Simulation summary

natrite (disodium carbonate), (010) biaxial strain, ε = -1%
functional: DFT (r2SCAN)
strain energy per atom: 0.714 meV/atom
mean in-plane stress σ_∥ (positive = tensile): -1.097 GPa

Ba2ScTaO6 (Pmm2)
functional: DFT (LDA)
remark: doubtful: it includes the strain energy of another functional's geometry
formation energy per atom: -3.51 eV per atom

WC-type tantalum monoarsenide, (0001) biaxial strain, ε = -3%
functional: DFT (PBE)
density of electronic states g(E) within roughly 0.2 eV on either side of the Fermi level: 0.103 states/eV per atom
strain energy per atom: 24.52 meV/atom
mean in-plane stress σ_∥ (positive = tensile): -7.620 GPa

cubic perovskite RbPbCl3 (Pm-3m), at 1 GPa
functional: HSE06@PBE
computed smallest valence-to-conduction band gap at the same k-point: 2.424 eV

TaV5N6 (P-6m2)
functional: vdW-DF-cx
average volume per atom: 8.9 Å³/atom

CdAg6Cl8 (I4/mmm), in the unit cell of MgAg6Cl8
functional: DFT (PBEsol)
⟨d_NN⟩: 2.671 Å
mean Cd-site bond distance (CN = 6): 2.624 Å

FeCoNi2 (R3m)
functional: r²SCAN+rVV10
computed E_gap: 0.00 eV

SnSi4Ge5 (I-4m2), +0.5% uniaxial strain along [110]
functional: GFN1-xTB (tight binding)
strain energy per atom: 0.132 meV/atom
applied uniaxial stress (σ > 0 for tension): 0.353 GPa

cobaltous chloride, 2D slab, biaxially strained in plane by +2.4%
functional: DFT (PBE)
maximum spin magnetic moment on a single atom: 2.522 μ_B
strain energy per atom: 6.333 meV/atom
average in-plane stress σ_2D (+ tensile, − compressive): 1.115 N/m

Zn3SeTe2 (I-4m2)
functional: DFT (LDA)
m_h* (harmonic average over directions): 0.187 m0
G_H: 23.61 GPa
E_VRH: 62.56 GPa
C11: 97.89 GPa
C12: 32.79 GPa

MnCoNi2 (Pmmm), +1.5% biaxial strain in the (010) plane
functional: DFT (PBEsol)
density of electronic states g(E) within roughly 0.4 eV on either side of the Fermi level: 1.269 states/eV per atom
maximum spin magnetic moment on a single atom: 2.926 μ_B
strain energy per atom: 3.497 meV/atom
mean in-plane stress σ_∥ (positive = tensile): 3.484 GPa

cubic cadmium(II) selenide (F-43m), in the unit cell of HgSe
functional: MACE-MPA-0 (machine-learned potential)
compression modulus: 35 GPa
experiment: unstrained CdSe (P63mc): bulk modulus = 55 GPa

SrBaRu2O6 (Fm-3m)
functional: PET-OMat-S (machine-learned potential)
longitudinal sound velocity v_l (polycrystalline): 6.006 km s⁻¹
polycrystalline transverse sound velocity: 3.162 km s⁻¹
Debye characteristic temperature from elastic data: 448.6 K

HfPtSi (F-43m), +1% biaxial strain in the (110) plane
functional: DFT (PBE)
low-frequency dielectric constant: 19.7

SiGe (I-4m2), uniaxially strained by +1% along [110]
functional: Tersoff (force field)
remark: without LO-TO splitting
highest Γ-point phonon frequency: 506 cm^-1
experiment: Si0.5Ge0.5 (diamond-type random alloy, Fd-3m): highest zone-centre phonon = 490 cm⁻¹ (film, 300 K, Raman scattering)

NbC (P63/mmc)
functional: PET-OMAD-S (machine-learned potential)
remark: without LO-TO splitting
highest Γ-point phonon frequency: 624 cm^-1